Simulation summary

In₃VF₆ (P1) | r2SCAN+U (remark: the magnetic order is undecided) | largest atomic moment 1.52 μB | magnetisation 0.13 T | lead of parallel spins over the best other order 0.0 meV per magnetic atom
LuTi₃(BO₃)₄ (R32) | DFT (r2SCAN) | largest atomic moment 0.72 μB | magnetisation 0.17 T | lead of parallel spins over the best other order 1 meV per magnetic atom
HfFe₄Co (F4̄3m) | DFT (r2SCAN) | largest atomic moment 2.57 μB | magnetisation 1.61 T | size of the spin polarisation at Fermi level 60 % | lead of parallel spins over the best other order 160.2 meV per magnetic atom
LiFeN (Pmn2₁) | DFT (r2SCAN) | largest atomic moment 2.71 μB | magnetisation 0.00 T | lead of parallel spins over the best other order -386 meV per magnetic atom
WMnFe (Imma) | DFT (r2SCAN) | largest atomic moment 2.83 μB | magnetisation 0.30 T | size of the spin polarisation at Fermi level 27 % | lead of parallel spins over the best other order -21.9 meV per magnetic atom
Ra₂FeWO₆ (I4/mmm) | DFT (r2SCAN) | largest atomic moment 3.39 μB | magnetisation 0.00 T
TiFeSi (Pnma) | DFT (r2SCAN) | largest atomic moment 0.84 μB | magnetisation 0.00 T | size of the spin polarisation at Fermi level 0.0 % | lead of parallel spins over the best other order -6 meV per magnetic atom
Mn3B (P6322) | DFT (r2SCAN) | largest atomic moment 3.08 μB | magnetisation 0.00 T | size of the spin polarisation at Fermi level 0.0 % | lead of parallel spins over the best other order -79 meV per magnetic atom
NpGa₂ (C2/m) | DFT (r2SCAN) | largest atomic moment 3.83 μB | magnetisation 0.00 T | size of the spin polarisation at Fermi level 0.0 % | lead of parallel spins over the best other order -15 meV per magnetic atom [measured: NpGa2 (P6/mmm): ordered moment 2.39 μB (for Np, Mössbauer spectroscopy and magnetization)]
VP2O7 (Cc) | r2SCAN+U | largest atomic moment 0.80 μB | magnetisation 0.10 T | lead of parallel spins over the best other order 1 meV per magnetic atom
Cr₂O₃F (Pmc2₁) | r2SCAN+U | largest atomic moment 2.26 μB | magnetisation 0.91 T | size of the spin polarisation at Fermi level 100 % | lead of parallel spins over the best other order 38 meV per magnetic atom
Ca₂MnSbO₆ (P1̄) | r2SCAN+U | largest atomic moment 3.36 μB | magnetisation 0.40 T | lead of parallel spins over the best other order 1 meV per magnetic atom
RaLaCo₂O₅ (C2/m) | r2SCAN+U (remark: the magnetic order is undecided) | largest atomic moment 2.78 μB | magnetisation 0.09 T | lead of parallel spins over the best other order -171 meV per magnetic atom
manganese bromide (C2/m) | r2SCAN+U | largest atomic moment 4.56 μB | magnetisation 0.24 T | lead of parallel spins over the best other order -18 meV per magnetic atom [measured: MnBr2 (CdI2 type, P-3m1): ordered moment 5 μB (for Mn)]
Zr3FeCo4 (Im-3m) | DFT (r2SCAN) | largest atomic moment 3.35 μB | magnetisation 0.75 T | size of the spin polarisation at Fermi level 50 % | lead of parallel spins over the best other order 103 meV per magnetic atom
Ti₄Fe₃Co₉ (Pm3̄m) | DFT (r2SCAN) | largest atomic moment 3.13 μB | magnetisation 1.23 T | size of the spin polarisation at Fermi level 70 % | lead of parallel spins over the best other order 67 meV per magnetic atom
Rh₂CoSb (I4/mmm) | r2SCAN+rVV10 | largest atomic moment 1.96 μB | magnetisation 0.44 T | size of the spin polarisation at Fermi level 7 % | lead of parallel spins over the best other order 113 meV per magnetic atom [measured: ordered moment 2.24 μB (tetragonal D022 Heusler, single crystal, for Co, 10 K, single-crystal neutron diffraction), saturation moment per atom 0.65 μB (tetragonal D0_22 Heusler, single crystal, 2 K, magnetometry)]
bismuth manganite (Pnma) | r2SCAN+U | largest atomic moment 3.41 μB | magnetisation 0.77 T | lead of parallel spins over the best other order 12 meV per magnetic atom [measured: BiMnO3 (monoclinic perovskite, C2): ordered moment 3.2 μB (for Mn, 20 K, neutron powder diffraction); BiMnO3 (phase not stated): saturation moment per atom 0.72 μB (polycrystal, bulk)]
ZrAl (P6mm) | DFT (r2SCAN) (remark: the magnetic order is undecided) | largest atomic moment 0.10 μB | magnetisation 0.00 T | size of the spin polarisation at Fermi level 2 % | lead of parallel spins over the best other order 1 meV per magnetic atom
CoMnO₃(OH) (Pc) | r2SCAN+U | largest atomic moment 2.54 μB | magnetisation 0.00 T | lead of parallel spins over the best other order -8 meV per magnetic atom
Y2NiRuO6 (P21/c) | DFT (r2SCAN) | largest atomic moment 1.57 μB | magnetisation 0.00 T | lead of parallel spins over the best other order -43 meV per magnetic atom
RbVOF3 (P4mm) | r2SCAN+rVV10 | largest atomic moment 0.72 μB | magnetisation 0.00 T | lead of parallel spins over the best other order -29 meV per magnetic atom
CuCrO(AsO₄) (C2/c) | r2SCAN+rVV10 (remark: the magnetic order is undecided) | largest atomic moment 2.41 μB | magnetisation 0.25 T | lead of parallel spins over the best other order -26.7 meV per magnetic atom
Sc2Co2Sn (P4/mbm) | DFT (r2SCAN) (remark: the magnetic order is undecided) | largest atomic moment 1.45 μB | magnetisation 0.00 T | size of the spin polarisation at Fermi level 0.0 % | lead of parallel spins over the best other order -2 meV per magnetic atom